## Ca2PbAlF9 (space group #2)
r2SCAN+rVV10 results
rigidity modulus: 33.7 GPa
modulus of elasticity: 87.0 GPa
Poisson ratio (ν): 0.29
crystal density: 4.79 g/cc
modulus of hydrostatic compression: 68.7 GPa
universal anisotropy factor A_U: 0.65

## Sr3Rh4Bi4 (space group I-43m)
r2SCAN+rVV10 results
rigidity modulus: 22.7 GPa
modulus of elasticity: 62.3 GPa
Poisson ratio (ν): 0.37
crystal density: 8.86 g/cc
modulus of hydrostatic compression: 80.4 GPa
universal anisotropy factor A_U: 0.21

## Sc2MgIn2 (space group P4/mbm)
r²SCAN results
rigidity modulus: 35.5 GPa
modulus of elasticity: 89.9 GPa
Poisson ratio (ν): 0.27
crystal density: 4.86 g/cc
modulus of hydrostatic compression: 63.8 GPa
universal anisotropy factor A_U: 2.6

## Ca2AgAu3Al4 (space group #115)
r²SCAN results
rigidity modulus: 29.5 GPa
modulus of elasticity: 79.5 GPa
Poisson ratio (ν): 0.35
crystal density: 7.31 g/cc
modulus of hydrostatic compression: 85.4 GPa
universal anisotropy factor A_U: 0.20

## Sc2Pt3AuSi4 (space group #115)
r²SCAN results
rigidity modulus: 32.4 GPa
modulus of elasticity: 91.2 GPa
Poisson ratio (ν): 0.41
crystal density: 9.83 g/cc
modulus of hydrostatic compression: 161 GPa
universal anisotropy factor A_U: 0.69

## W2RuPt (space group P4/mmm)
r²SCAN results
rigidity modulus: 179 GPa
modulus of elasticity: 455 GPa
Poisson ratio (ν): 0.27
crystal density: 18.5 g/cc
modulus of hydrostatic compression: 329 GPa
universal anisotropy factor A_U: 0.95

## MgAu2In2 (space group Pmmn)
r²SCAN results
rigidity modulus: 27.6 GPa
modulus of elasticity: 74.4 GPa
Poisson ratio (ν): 0.35
crystal density: 10.1 g/cc
modulus of hydrostatic compression: 80.5 GPa
universal anisotropy factor A_U: 0.57

## Ca2Ni3B6 (space group #65)
r²SCAN results
rigidity modulus: 126 GPa
modulus of elasticity: 301 GPa
Poisson ratio (ν): 0.20
crystal density: 4.63 g/cc
modulus of hydrostatic compression: 166 GPa
universal anisotropy factor A_U: 0.16

## Zr4C2SbTe (space group #187)
r²SCAN results
rigidity modulus: 73.5 GPa
modulus of elasticity: 188 GPa
Poisson ratio (ν): 0.28
crystal density: 7.30 g/cc
modulus of hydrostatic compression: 144 GPa
universal anisotropy factor A_U: 0.74

## NaAgSe (space group P4/nmm)
r²SCAN results
rigidity modulus: 18.9 GPa
modulus of elasticity: 49.1 GPa
Poisson ratio (ν): 0.30
crystal density: 5.36 g/cc
modulus of hydrostatic compression: 40.2 GPa
universal anisotropy factor A_U: 0.19

## HfTiSn (space group #189)
r²SCAN results
rigidity modulus: 56.4 GPa
modulus of elasticity: 147 GPa
Poisson ratio (ν): 0.30
crystal density: 9.36 g/cc
modulus of hydrostatic compression: 122 GPa
universal anisotropy factor A_U: 0.83

## beta-Ta (space group #113)
r²SCAN results
rigidity modulus: 65.5 GPa
modulus of elasticity: 178 GPa
Poisson ratio (ν): 0.36
crystal density: 16.3 g/cc
modulus of hydrostatic compression: 205 GPa
universal anisotropy factor A_U: 0.35
measured: Ta (Im-3m): Poisson's ratio = 0.34 (polycrystal, annealed, commercial purity), density = 16600 kg/m³ (at STP), bulk modulus = 200 GPa (300 K); Ta (P-421m): Young's modulus = 188 GPa (film, nanoindentation); Ta (bcc, Im-3m): shear modulus = 69.2 GPa

## MgV2Pd9 (space group #123)
r²SCAN results
rigidity modulus: 66.3 GPa
modulus of elasticity: 176 GPa
Poisson ratio (ν): 0.33
crystal density: 10.2 g/cc
modulus of hydrostatic compression: 168 GPa
universal anisotropy factor A_U: 1.3

## Hf3RhAu2Al3 (space group #189)
r²SCAN results
rigidity modulus: 75.9 GPa
modulus of elasticity: 197 GPa
Poisson ratio (ν): 0.29
crystal density: 11.6 g/cc
modulus of hydrostatic compression: 159 GPa
universal anisotropy factor A_U: 0.36

## SnBrCl (space group #62)
r2SCAN+rVV10 results
rigidity modulus: 11.2 GPa
modulus of elasticity: 27.7 GPa
Poisson ratio (ν): 0.24
crystal density: 4.56 g/cc
modulus of hydrostatic compression: 17.0 GPa
universal anisotropy factor A_U: 0.47

## TiCuZn (space group #187)
r²SCAN results
rigidity modulus: 46.6 GPa
modulus of elasticity: 125 GPa
Poisson ratio (ν): 0.34
crystal density: 7.10 g/cc
modulus of hydrostatic compression: 127 GPa
universal anisotropy factor A_U: 2.6

## Cr2VMoO6 (space group R3)
r2SCAN+U results
rigidity modulus: 89.0 GPa
modulus of elasticity: 235 GPa
Poisson ratio (ν): 0.32
crystal density: 5.55 g/cc
modulus of hydrostatic compression: 221 GPa
universal anisotropy factor A_U: 0.25

## Th2Ru6C5 (space group #127)
r²SCAN results
rigidity modulus: 121 GPa
modulus of elasticity: 314 GPa
Poisson ratio (ν): 0.30
crystal density: 10.8 g/cc
modulus of hydrostatic compression: 255 GPa
universal anisotropy factor A_U: 0.15

## Rh (space group P63/mmc)
r²SCAN results
rigidity modulus: 143 GPa
modulus of elasticity: 366 GPa
Poisson ratio (ν): 0.28
crystal density: 12.4 g/cc
modulus of hydrostatic compression: 283 GPa
universal anisotropy factor A_U: 0.15
measured: Rh (Fm-3m): density = 12.41 g/cm³ (wrought metal), bulk modulus = 269 GPa; Rh (fcc, Fm-3m): shear modulus = 147 GPa (298 K, annealed), Young's modulus = 380 GPa (298 K, annealed), Poisson's ratio = 0.26 (298 K, annealed)

## KC6O3NH2Cl2 (space group #2)
r2SCAN+rVV10 results
rigidity modulus: 5.3 GPa
modulus of elasticity: 14.0 GPa
Poisson ratio (ν): 0.31
crystal density: 2.00 g/cc
modulus of hydrostatic compression: 9.1 GPa
universal anisotropy factor A_U: 8.1

## SnTaS4 (space group #12)
r2SCAN+rVV10 results
rigidity modulus: 25.1 GPa
modulus of elasticity: 61.3 GPa
Poisson ratio (ν): 0.22
crystal density: 5.38 g/cc
modulus of hydrostatic compression: 28.8 GPa
universal anisotropy factor A_U: 3.9

## W2Mo8Cr (space group #12)
r²SCAN results
rigidity modulus: 127 GPa
modulus of elasticity: 328 GPa
Poisson ratio (ν): 0.29
crystal density: 11.7 g/cc
modulus of hydrostatic compression: 257 GPa
universal anisotropy factor A_U: 0.20

## C25H28O4 (space group P1)
r2SCAN+rVV10 results
rigidity modulus: 5.1 GPa
modulus of elasticity: 13.5 GPa
Poisson ratio (ν): 0.33
crystal density: 1.35 g/cc
modulus of hydrostatic compression: 13.1 GPa
universal anisotropy factor A_U: 3.7

## Cu3GeTe4 (space group I-42m)
r2SCAN+rVV10 results
rigidity modulus: 21.7 GPa
modulus of elasticity: 58.3 GPa
Poisson ratio (ν): 0.34
crystal density: 6.23 g/cc
modulus of hydrostatic compression: 61.4 GPa
universal anisotropy factor A_U: 0.78